monoclinic TlGaSe2 (C2/c): theory against experiment

Band gap. Calculations give 1.12 eV with PBEsol, 1.91 eV with DD-r2SCANH with spin-orbit coupling, on the r2SCAN+rVV10 structure, 2.39 eV with evGW0, on the r2SCAN+rVV10 structure, 1.96 eV with HSE06, corrected for spin-orbit coupling, 1.72 eV with r²SCAN, 1.70 eV with r2SCAN-L, 1.45 eV with BEEF-vdW, 2.29 eV with G₀W₀@r2SCAN, on the r2SCAN+rVV10 structure, 2.76 eV with PBE0, 2.07 eV with G₀W₀@PBE, on the r2SCAN+rVV10 structure, 0.90 eV with LDA, 2.00 eV with r2SCANh, on the r2SCAN+rVV10 structure, 1.99 eV with HSE06 and 2.18 eV with r2SCANh. Experiment gives 1.93 eV (indirect) and 1.95 eV (monoclinic, indirect).

Electronic dielectric constant. Calculations give 7.56 with r2SCAN+rVV10 shifted to the HSE06 gap and 7.46 with r²SCAN. In the lab it is 7.84 (in the basal plane, 300 K, Wemple-DiDomenico fit to the visible and near-infrared index).

Volume. Calculations give 30.8 Å³/atom with BEEF-vdW, 28.6 Å³/atom with r2SCANh, 28.73 Å³/atom with optB88-vdW, 29.29 Å³/atom with PBE0, 29.39 Å³/atom with r2SCAN+D4, 27.66 Å³/atom with HSEsol, 29.08 Å³/atom with r2SCAN-L, 26.24 Å³/atom with LDA, 28.62 Å³/atom with r²SCAN, 27.59 Å³/atom with OFR2, 27.51 Å³/atom with PBEsol, 28.53 Å³/atom with r2SCAN0, 29.4 Å³/atom with HSE06 and 28.11 Å³/atom with MS2. Measurements give 28.00 Å³/atom (diffraction).

Density. Calculations give 6.27 g/cm³ with r²SCAN and 6.47 g/cm³ with r2SCAN+rVV10. Measurements give 6.4 g/cm³ and 6.34 g/cm³ (single crystal, 293 K).